{"compound": "tetragonal AlSbO₄", "space_group": "P4̄2₁m, no. 113", "system": "(101)-oriented surface", "method": "DFT (r2SCAN)", "E_surf [J/m²]": 1.49}
{"compound": "cubic ScAuGe", "space_group": "F4̄3m, no. 216", "method": "DFT (r2SCAN)", "cell volume per atom [Å3/atom]": 20.2, "observed": "ScAuGe (P63mc): volume 18.34 Å³/atom (diffraction)"}
{"compound": "Hf3C2S", "space_group": "P63/mmc", "method": "DFT (r2SCAN)", "bulk modulus B_0 [GPa]": 199}
{"compound": "monoclinic Gd₈AgGa₇O₂₄", "space_group": "P2₁/m, no. 11", "method": "DFT (r2SCAN)", "E_form [eV per atom]": -2.79}